Compound & Space group & Case & Method & Spin moment of Mn [μB] & measured \\
\hline
CuMnO₂ (copper manganese oxide) & C2/m & at the r2SCAN+U geometry & r2SCAN with its own U and V & 3.55 & ordered moment = 3.03 μB (for Mn, roughly, at 4 K, by neutron diffraction, on a powder) \\